Calculated properties

[r2SCAN+D3] tetragonal RbOH·2H2O (space group #107): volume = 9.5 Å³/atom
[r2SCAN] tetragonal Ti4Ta2Tc3 (space group #107): volume = 15.8 Å³/atom
[PBE] K3Bi4As3 (space group P-3): volume = 43.8 Å³/atom
[r2SCAN] RbLi2BO3 (space group R32): volume = 14.9 Å³/atom
[r2SCAN] LiBiO2 (space group P1): volume = 14.9 Å³/atom [measured: LiBiO2 (Ibam): volume 14.51 Å³/atom (diffraction)]
[HSE06] orthorhombic monosodium phosphate (space group #43): volume = 10.3 Å³/atom [measured: NaH2PO4 (P21/c): volume 10.36 Å³/atom (30 K, diffraction)]
[r2SCAN] TiV2O7 (space group Amm2): volume = 21.0 Å³/atom
[r2SCAN] tetragonal ordered CoIn0.2Ga0.8 (space group #123): volume = 12.3 Å³/atom